First-principles data

Sc3Al2N5 [C2/m], (100) surface, 13.9 Å film; HSE06+D3(BJ); computed energy gap: 2.06 eV
1T-TaSe2, isolated sheet, 4 monolayers; optB88-vdW; computed energy gap: 0.00 eV [measured: bulk TaSe2 (phase not stated): band gap = 0 eV (a metal, no gap)]
Ag4Mg2Ge2Te5S3 [P1]; PBEsol; computed energy gap: 0.40 eV
BaS, thin film exposing the (110) face, approximately 11 Å thick, with Sr on the outermost Ba sites; HSE06@PBE; computed energy gap: 2.66 eV
HfSSe [No. 8]; PBE0@PBE; computed energy gap: 2.17 eV
ordered Ga0.5Al0.5N [No. 160]; PBE0; computed energy gap: 4.75 eV
CuPt-ordered In0.5Ga0.5As(11-20) slab, 10.4 Å slab; HSE06; computed energy gap: 1.41 eV [measured: In0.5Ga0.5As (alloy): band gap = 0.8 eV (polycrystal, 100 K, direct, n = 5e16 to 2.5e18 cm-3, photoconductivity)]
MnGaGe(100) slab [No. 129], 5.9 Å slab; r2SCAN; computed energy gap: 0.00 eV
CoNi(11-20) slab [No. 166], 3.7 Å slab; LDA; computed energy gap: 0.00 eV
zinc-blende ZnSe; LDA; computed energy gap: 1.10 eV [measured: band gap = 2.58 eV (298 K)]
MgP2SnS6 [No. 5]; HSE06@PBE; computed energy gap: 2.28 eV
ordered Hf0.5Zr0.5S0.5Se1.5 [No. 6]; LDA; computed energy gap: 0.16 eV
Co2AgCu [No. 1]; r2SCAN; computed energy gap: 0.00 eV
B3 AlAs(110) slab, 4.0 Å slab; GLLB-SC; computed energy gap: 3.54 eV [measured: bulk AlAs (F-43m): band gap = 2.2 eV (298 K)]
SnBiSbTe4, isolated sheet; PBEsol; computed energy gap: 0.65 eV
ordered Ga0.5Al0.5As0.5Sb0.5(11-20) slab [No. 160], 8.3 Å slab; PBE0@PBE; computed energy gap: 1.99 eV
TiNiSi2(100) slab [No. 31], 5.7 Å slab; PBE; computed energy gap: 0.00 eV
BiSbTe3 [No. 160]; HSE06; computed energy gap: 0.32 eV
ordered Cd0.5Zn0.25Hg0.25Te [No. 8]; vdW-DF-C09; computed energy gap: 0.45 eV
ordered W0.5Mo0.5S1.25Se0.75 [No. 8], isolated sheet, 2 monolayers; PBE; computed energy gap: 1.17 eV
Cs2PbGeBr6 [No. 87]; LDA; computed energy gap: 1.22 eV
ordered Mg0.25Zn0.75O(010) slab [No. 8], 6.5 Å slab; HSE06@PBE; computed energy gap: 3.57 eV [measured: Mg0.25Zn0.75O (alloy, wurtzite, P63mc): band gap = 3.8 eV (film, 300 K, optical absorption)]
H2ZnO2 [P-3m1], sheet, 1 layer; revPBE+D3(BJ); computed energy gap: 2.49 eV
β-Si3N4(0001) slab, 4.4 Å slab; HSE06@PBE; computed energy gap: 2.67 eV [measured: bulk Si3N4 (amorphous): band gap = 5.0 eV (approximate value)]
W4BO(100) slab [No. 119], 4.4 Å slab; LDA; computed energy gap: 0.00 eV
Sc2GeHfO7 [Cm], (010) surface, 13.2 Å film; r²SCAN+rVV10; computed energy gap: 4.42 eV
La4AgHgCu2Sb8 [No. 121]; PBEsol; computed energy gap: 0.00 eV
SnO2(0001) slab [No. 152], 6.3 Å slab; HSE06+D3(BJ); computed energy gap: 2.99 eV [measured: SnO2 (P42/mnm): band gap = 3.7 eV (n-type)]
ordered Ga0.4Al0.6As0.8Sb0.2 [No. 160]; PBE+D4 (remark: doubtful: the gap is so narrow that the bands may be crossed or inverted); computed energy gap: 0.12 eV
ordered Sr0.5Ca0.5CO3 [No. 148]; HSE06@PBE; computed energy gap: 7.05 eV
ordered Hf0.25Zr0.75Se0.5S1.5 [No. 5]; PBE (remark: doubtful: the gap is so narrow that the bands may be crossed or inverted); computed energy gap: 0.10 eV
wurtzite CdS(10-10) slab, 10.7 Å slab; HSE06@PBE; computed energy gap: 2.32 eV [measured: bulk CdS (hexagonal, P63mc): band gap = 2.42 eV]